We ran r²SCAN on Pb₄SbBr₅ [C2/m] and found that its volume per atom is 37.1 Å³ per atom. When Ga₂GeTe [Fdd2] (ordered I4̄ structure) is calculated with MACE-MPA-0 (machine-learned potential), the volume per atom is 27.3 Å³ per atom. We ran r²SCAN on Ni₃PdRu₂GeSi₂ [Ama2] (under 3 GPa) and found that its volume per atom is 12.2 Å³ per atom. When Sn₂TiZrSe₂ [P4mm] (under 3 GPa) is calculated with GGA-PBEsol, the volume per atom is 20.0 Å³ per atom. When TiHf₄Se₈Te₂ [P3m1] is calculated with r2SCAN+rVV10, the volume per atom is 25.7 Å³ per atom. When Ag₄SeO₅ [I4/m] is calculated with GGA-PBEsol, the volume per atom is 12.4 Å³ per atom. We ran EAM (force field) on CoMo₂ [I4/mcm] and found that its volume per atom is 14.3 Å³ per atom. When IrZnF₆ [P3̄1c] is calculated with SevenNet-0 (machine-learned potential), the volume per atom is 13.0 Å³ per atom. When Mg₅ZnSe₄Te₂ [P3m1] is calculated with HSE, the volume per atom is 28.0 Å³ per atom. When Ti6NbWFe4 [I4/mmm] is calculated with GGA-PBEsol, the volume per atom is 13.8 Å³ per atom. When IrGe [Pnma] is calculated with SOGGA, the volume per atom is 15.2 Å³ per atom. Experimentally, it has a volume of 15.37 Å³/atom (diffraction). We ran GGA-PBEsol on ZnAu₃Y₄ [P4/mmm] (-2% equibiaxial strain in (001)) and found that its volume per atom is 21.8 Å³ per atom. When Sn₂Ba₄SO₇ [C2/m] is calculated with PET-MAD-S 1.6 (machine-learned potential), the volume per atom is 18.3 Å³ per atom. When Sn5STe4 [Imm2] (-1.5% biaxial strain in the (100) plane) is calculated with r²SCAN, the volume per atom is 31.0 Å³ per atom. When tetragonal cesium lead bromide (+2.4% equibiaxial strain in (001)) is calculated with PET-MAD-S 1.6 (machine-learned potential), the volume per atom is 42.1 Å³ per atom. When unstrained CsPbBr3 (Pnma) is measured, the volume is 39.83 Å³/atom (diffraction). We ran r2SCAN+D3(BJ) on C₆Cl₄S₄ [P2₁/c] and found that its volume per atom is 20.0 Å³ per atom. We ran GGA-PBEsol on AlCoNbLi [F4̄3m] and found that its volume per atom is 12.8 Å³ per atom. When palladium monotelluride [P6₃mc] is calculated with HSE (remark: doubtful: it relaxed to a cell whose proportions differ from the given one's by over 8%), the volume per atom is 25.0 Å³ per atom. In experiments on PdTe (P63/mmc), the volume is 21.17 Å³/atom (diffraction). When In₃P₂Sb [I4/mmm] (under 1 GPa) is calculated with HISS, the volume per atom is 22.6 Å³ per atom. When La2Pd4GaAl3 [P-4m2] (-3.6% uniaxial strain along [001]) is calculated with r2SCAN+SOC, the volume per atom is 19.6 Å³ per atom. When Mg3MnN2O [P4/mmm] is calculated with GGA-PBEsol, the volume per atom is 10.7 Å³ per atom. We ran rVV10 on CdI2-type silicon disulfide and found that its volume per atom is 18.7 Å³ per atom. In experiments on SiS2 (I-42d), the volume is 21.34 Å³/atom (diffraction). When nitronium nitrate (N2O5) [P63/mmc] is calculated with r2SCAN+D3(BJ), the volume per atom is 11.3 Å³ per atom. Experimentally, it has a volume of 11.89 Å³/atom (diffraction). We ran GGA-PBEsol on ZrHf₃Sb₄O₂ [Amm2] and found that its volume per atom is 32.0 Å³ per atom.